First-principles data

molybdenum diphosphide (space group Cmc21), ε_biax = +2% in the (100) plane; PBEsol; electronic density of states near the Fermi level (within about 0.2 eV) 0.165 states/eV per atom; total energy per atom referenced to zero strain 14.44 meV/atom; average in-plane normal stress (+ tensile, − compressive) 7.800 GPa
RbAg2CuS2 (space group I4/mmm); DD-r²SCANH; calculated band gap 1.8 eV
ZrWCoSi2 (space group I-4m2), +3% biaxial strain in the (110) plane, other dimensions held; HSE06; calculated band gap 0.0 eV
CsRb2KH4 (space group Cmmm); HSE06 (remark: without LO-TO splitting); highest Γ-point phonon frequency 738 cm^-1
GaAl2N3 (space group I-4m2), -1% biaxial strain in the (001) plane; PET-OMat-S+D3(BJ) (machine-learned potential); total energy per atom referenced to zero strain 1.946 meV/atom; average in-plane normal stress (+ tensile, − compressive) -2.927 GPa
Ru2GaAl (space group P4/mmm); revTPSS; V/N 13 Å³/atom
SRO (space group Imma); PBEsol; V/N 12 Å³/atom [experiment: SrRuO3 (Pnma): volume 12.08 Å³/atom (diffraction)]
Zr2SnS5Se (space group P3m1), at 3 GPa; rVV10; V/N 22 Å³/atom